Computed values

Crystal, Space group, System, Functional, Remark, Result, experiment
Ga₃SbTe₂, #164, -, PBEsol, -, density of states within about 0.2 eV of the Fermi energy 0.367 states/eV per atom; Drude plasma energy ħω_p averaged over directions 6.832 eV; Drude plasma frequency for light polarized in the basal plane 6.771 eV; free-carrier plasma energy in the c direction 6.953 eV; direction-averaged ρλ 12.53 10⁻¹⁶ Ω m²; in-plane ρλ product 12.24 10⁻¹⁶ Ω m², -
monoclinic BaBiO3, C2/m, +1% biaxial strain in the (001) plane, r2SCAN, -, length of lattice vector a 10.75 Å; length of lattice vector b 6.213 Å; unit-cell edge length c 6.192 Å; calculated density 7.816 g/cm3; mean distance to the closest neighbouring atom 2.263 Å; min. O–1NN distance 2.132 Å, "BaBiO3 (perovskite, C2/m): a = 4.354 Å (pseudo-cubic cell parameter of monoclinic crystal, powder x-ray diffraction, on the paper's own axes); unstrained BaBiO3 (orthorhombic): density = 7.88 g/cm³"
Cu₃In₂Ge, #191, at the lattice parameters of Ni₃In₂Ge, HSE06, -, density of states within about 0.2 eV of the Fermi energy 0.281 states/eV per atom, -
MgYCu₂, #225, -, PET-OMAD-S (machine-learned potential), -, polycrystalline longitudinal elastic wave velocity vl 4.348 km/s; vt (polycrystal) 2.110 km/s; θD from elastic constants 270.9 K, -
CuBC₄N₄ (copper(I) tetracyanoborate), #215, "[001] axis strained by -4.5%, remaining dimensions unchanged", PBEsol, -, E_strained − E_unstrained 7.916 meV atom⁻¹; applied uniaxial stress (σ > 0 for tension) -3.700 GPa, -
GaAl2B2As5, R3m, -, r2SCAN, -, lowest q = 0 optical phonon frequency ν_opt (minus sign if imaginary) 55.32 cm⁻¹, -
ScPt₇, #225, -, SCAN, -, density of states within about 0.2 eV of the Fermi energy 0.934 states/eV per atom, -
TiTeSe2S2, P-1, +2.4% biaxial strain in the (100) plane, LDA, -, density of states within about 0.4 eV of the Fermi energy 0.335 states/eV per atom; E_strained − E_unstrained 6.941 meV atom⁻¹; average in-plane stress (tensile positive) 1.976 GPa, -
CdI2-type titanium(IV) telluride, -, -, HSE06+D3(BJ), -, computed E_gap 0.00 eV, "band gap = 0 eV (metallic, no gap)"
Pd₄CuIn₃, #123, -, r2SCAN, -, calculated density 10.59 g/cm3; mean distance to the closest neighbouring atom 2.750 Å; length of lattice vector a 3.223 Å; unit-cell edge length c 12.59 Å; d_avg (In site to first-shell neighbours) 2.936 Å, -
Ag3Cu2, Fmmm, -, PBEsol, -, density of states within about 0.4 eV of the Fermi energy 0.274 states/eV per atom, -
monoclinic sodium azide, -, -, PBEsol, without LO-TO splitting, highest phonon wavenumber at q = 0 (without LO–TO splitting) 2212 cm⁻¹, -
Sc₃InAl₂N₆, #156, -, PBEsol, doubtful, κph ∥ c at room temperature 6.747 W/mK, -
hcp cobalt metal, #194, -, HSE06, doubtful: it relaxed to a cell whose proportions differ from the given one's by over 8%, magnetic moment 2.15 μB per atom, "saturation moment per atom = 1.72 μB (single crystal, Magnetization curves down to 2.4 K)"
PdPt₃Te₄, #12, -, SOGGA, -, formation energy from the elements -0.26 eV per atom, -
NbCr₇, #139, -, PBEsol, -, lowest q = 0 optical phonon frequency ν_opt (minus sign if imaginary) 162.7 cm⁻¹, -